First-principles data

formula & space group & case & lab value & functional & remark & result \\
\hline
rhombohedral Al$_{3}$CrZn$_{2}$O$_{8}$ & R$\bar{3}$m, #166 & point defect $\mathrm{Cr_{Zn}}^{×}$, 28-atom supercell, referenced to the pure elements & - & GGA-PBEsol & - & E$_{f}$ 1.7 eV \\
LaTi2Rh2 & I4/mmm & - & - & HSE & - & calculated bandgap 0.0 eV \\
tetragonal PdRh$_{2}$Ti$_{3}$ & P4/mmm, #123 & (101) facet, thickness t = 11.2 Å & - & r²SCAN & - & mean nearest-neighbour (NN) spacing 2.572 Å; height difference between the highest and lowest nuclei in the film 10.05 Å; smallest interatomic separation 2.469 Å \\
monoclinic Li$_{4}$Si$_{2}$SeS$_{5}$ & Cm, #8 & - & - & LDA & - & E$_{form}$ -1.2 eV/atom \\
Sc3PdO & I4/mcm & (100) surface, 6.0 Å film & - & GGA-PBEsol & - & E$_{surf}$ 1.5 J m-2 \\
monoclinic V$_{3}$BaO$_{8}$ & P2$_{1}$/m, #11 & point defect $\mathrm{Cl_{O}}$ (site 6 of 6), 6.25% Cl-doped & - & r2SCAN+D3(BJ)-ATM & - & total magnetization of the cell 3 Bohr magnetons; largest on-site spin moment 0.762 Bohr magnetons \\
orthorhombic CoBiO$_{3}$ & Pnma, #62 & - & - & HSE & - & E$_{form}$ -1.1 eV/atom \\
orthorhombic HgCu$_{2}$GeTe$_{2}$S$_{2}$ & Fmm2, #42 & - & - & r²SCAN & - & spectral reflectance at 589 nm 32.78 %; n at 589 nm 3.153; imaginary part of the refractive index at 589 nm 1.231; n at 193 nm 1.934; imaginary part of the refractive index at 193 nm 1.908 \\
rhombohedral Pt$_{3}$CoSe$_{6}$ & R$\bar{3}$, #148 & - & - & GGA-PBEsol & - & calculated bandgap 0.0 eV \\
cubic AlOsMoLi & F$\bar{4}$3m, #216 & point defect $\mathrm{Cd_{Al}}$, substituted fraction x = 1/8 & - & r²SCAN & - & lattice parameter a 6.062 Å; mean distance between the dopant and its 8 nearest neighbours 2.665 Å; lattice volume change on a per-atom basis 1.146 % \\
YTiCu2Pd4 & Pmm2 & - & - & r²SCAN & - & mean Cu–neighbor distance (12 nearest neighbors) 2.801 Å \\
Cd3SSeTe & Cc & - & - & r²SCAN & - & cell volume per atom 30 A^3/atom \\
monoclinic TiSnO$_{3}$ & P2$_{1}$/m, #11 & (010) facet, thickness t = 3.7 Å & - & HSE & - & E$_{surf}$ 0.3 J m-2 \\
In2Ga3P2Sb3 & Cm & (010) surface, 4.2 Å film & - & r²SCAN & - & calculated bandgap 1.6 eV \\
Ag2SbF8 & C2/m & - & - & SevenNet-l3i5 (machine-learned potential) & - & polycrystalline shear modulus in the Voigt-Reuss-Hill approximation 5.19 GPa; Hill Young's modulus E$_{H}$ 14.53 GPa; Poisson's ratio ν$_{H}$ in the Hill approximation 0.401; isotropic aggregate V$_{P}$ 2.653 km/s; polycrystalline shear wave velocity 1.079 km/s; Debye temperature from elastic constants 142.6 K \\
D022 Al$_{3}$Nb & I4/mmm, #139 & point defect $\mathrm{Ru_{Nb}}$, substituted fraction x = 1/9 & - & GGA-PBEsol & - & substitution energy 0.7 eV \\
SnNi$_{2}$Nb & - & slab cut parallel to the (110) plane, approximately 11 Å thick & - & GGA-PBEsol & - & lattice parameter a 4.327 Å; b lattice parameter 6.119 Å; mean nearest-neighbour (NN) spacing 2.563 Å; out-of-plane distance between the outermost atoms 9.299 Å \\
trigonal Hf$_{3}$S$_{5}$Te & P3m1, #156 & point defect $\mathrm{Bi_{Te}}$, substituted fraction x = 1/4 & - & rev-vdW-DF2 & doubtful & DOS within ~0.4 eV of E$_{F}$ 0.220 states/eV per atom \\
rhombohedral FeBiO$_{3}$ & R3c, #161 & point defect $\mathrm{Pd_{Fe}}$, substituted fraction x = 1/6 & - & vdW-DF-cx & - & total magnetization of the cell 4 Bohr magnetons; largest on-site spin moment 3.619 Bohr magnetons \\
orthorhombic NiCo$_{2}$AgF$_{8}$ & Cmmm, #65 & (100) facet, thickness t = 9.9 Å & - & HSE & not the ground state & magnetic moment per atom 0.8 μB/atom \\
GeSeS & Pc & - & - & rev-vdW-DF2 & - & hole conductivity effective mass (directional harmonic mean) 0.467 m_0 \\
trigonal Sn$_{3}$Sc$_{10}$Sb$_{3}$ & P31m, #157 & - & - & HISS & - & DOS within ~0.4 eV of E$_{F}$ 0.510 states/eV per atom \\
tetragonal TaO$_{2}$ & I4$_{1}$/a, #88 & - & TaO2 (P42/mnm): band gap = 0.3 eV (film, spectroscopic ellipsometry) & r2SCAN+rVV10 & - & calculated width of the largest electronic gap close to E$_{F}$ 2.038 eV; calculated gap between the highest occupied and lowest unoccupied levels 0.421 eV \\
monoclinic InSc$_{2}$LuYN$_{5}$ & C2, #5 & - & - & MACE-MPA-0 (machine-learned potential) & - & K$_{0}$ 181 GPa \\